Computed values

Calculations on hexagonal Nb3Ag2 (P6_3/mmc) with revTPSS yield a calculated band gap of 0.00 eV.
With vdW-DF-cx, we obtain for rhombohedral BiNiO3 (R3c) (uniaxial [0001] strain of +2%, laterally clamped) a calculated band gap of 0.00 eV. In the lab, unstrained BiNiO3 (triclinic distorted perovskite, P-1) shows a band gap of 1.1 eV (powder, soft X-ray emission and absorption).
Calculations on rhombohedral Sc4RuPd2Zn (R-3m) with HSEsol yield a calculated band gap of 0.00 eV.
Calculations on Pb2CdHgSe4 (I-42m) with mTASK yield a calculated band gap of 1.29 eV.